DFT results

tantalum silicide Ta2Si (space group No. 140), (100) biaxial strain, ε = -1%; LDA; lattice parameter c 4.959 Å; mass density 14.07 g cm⁻³; mean nearest-neighbour distance 2.556 Å; shortest bond length from Si to its first coordination sphere 2.479 Å; maximum distance from Si to its first-shell neighbors 2.599 Å; out-of-plane strain normal to (100) 0.996 % [measured: unstrained Ta2Si (CuAl2 type, I4/mcm): a = 6.157, c = 5.04 Å; unstrained Ta2Si (tetragonal, I4/mcm): density = 13.54 g/cm³ (X-ray density)]
Cd4SSeTe2 (space group P3m1), -0.75% biaxial strain in the (0001) plane; HSE06@PBE; calculated E_g 0.8 eV
MgSnO2 (space group P4mm); LDA; cell volume per atom 17 Å^3/atom
Hf2WTiO8 (space group Pm); PW91 (remark: doubtful: it includes the strain energy of another functional's geometry); formation energy from the elements -2.9 eV atom⁻¹
ordered PbSe0.75S0.25 (space group No. 221); GGA-PBE; Poisson's ratio from the Hill-averaged bulk and shear moduli 0.261; longitudinal sound velocity v_l (polycrystalline) 3.286 km/s; transverse sound velocity v_t of the polycrystalline aggregate 1.868 km/s; Θ_D (elastic) 200.4 K
Sn4S5Se3 (space group Cm), -0.8% biaxial strain in the (001) plane; SevenNet-0 (machine-learned potential); cell volume per atom 26 Å^3/atom
intermetallic Y2InPb5 (space group No. 139); GGA-PBE; formation energy from the elements -0.3 eV atom⁻¹
Al2InNP2 (space group No. 119); PET-OMat-S (machine-learned potential); compression modulus 92 GPa
hafnium titanium molybdenum silicide Hf2TiMoSi4 (space group No. 6), (001) biaxial strain, ε = -1%; SevenNet-l3i5 (machine-learned potential); cell volume per atom 16 Å^3/atom
CdI2-type HfSe2; GW (G0W0@PBE); calculated min. direct gap 2.127 eV [measured: smallest direct gap = 2.02 eV (1T, reflectivity)]
AuSbZr2O6 (space group No. 123); GGA-PBE; cell volume per atom 14 Å^3/atom
tausonite (TiSrO3); MACE-MPA-0+D3(BJ) (machine-learned potential); longitudinal sound velocity v_l (polycrystalline) 8.082 km/s; transverse sound velocity v_t of the polycrystalline aggregate 4.729 km/s; Θ_D (elastic) 681.5 K [measured: longitudinal speed of sound = 8.03 km/s (perovskite, isotropic aggregate), transverse speed of sound = 4.778 km/s (perovskite, cubic, 298 K, Hill average of single-crystal constants, ultrasonic pulse), Debye temperature = 515 K (from heat capacity below 9 K, on a single crystal)]
MoNbCN (space group No. 156), P3m1 ordering, 25% unlike pairs; GGA-PBEsol; density of electronic states g(E) within roughly 0.4 eV on either side of the Fermi level 0.368 states/eV per atom
TiF2Cl2 (space group No. 65), (010) biaxial strain, ε = -0.5%; r2SCAN+D3(BJ); strain energy E_s 0.846 meV/atom; avg. in-plane stress (+ = tension) -0.901 GPa
Al2GaNAs2 (space group P3m1), on the lattice of Al2GaNP2; PBE+D3(BJ); calculated E_g 0.0 eV
zirconium nitride ZrN (space group No. 194), (0001) biaxial strain, ε = -3%; r²SCAN; cell volume per atom 12 Å^3/atom [measured: unstrained ZrN (Fm-3m): volume = 11.99 Å³/atom (diffraction)]
GeZnO2 (space group No. 26); HSEsol; calculated min. direct gap 3.001 eV
PtNiSi2 (space group Pmn21), at 6 GPa; GGA-PBEsol; cell volume per atom 13 Å^3/atom
LaGe2TaO8 (space group No. 119); revPBE (remark: doubtful); directional harmonic mean hole mass ⟨1/m_h*⟩⁻¹ 0.942 m₀
Ti2NiS2Se2 (space group No. 8), -3% [100] uniaxial strain; GGA-PBEsol; density of electronic states g(E) within roughly 0.2 eV on either side of the Fermi level 0.382 states/eV per atom; strain energy E_s 6.761 meV/atom; uniaxial stress (tension positive) -4.343 GPa
Fe3GeS4O (space group No. 187); HSE; highest spin magnetic moment among all atomic sites 3.566 Bohr magnetons
NaK3Te2O6 (space group No. 147); HSE06@PBE; calculated min. direct gap 5.084 eV
β-MgCl2; LDA; calculated min. direct gap 5.179 eV [measured: MgCl2 (R-3m): band gap = 7.5 eV (estimated from Cl K X-ray emission and absorption spectra)]
O3-ScNaO2, (0001) biaxial strain, ε = +4.5%; GGA-PBEsol; out-of-plane strain normal to (0001) -2.086 %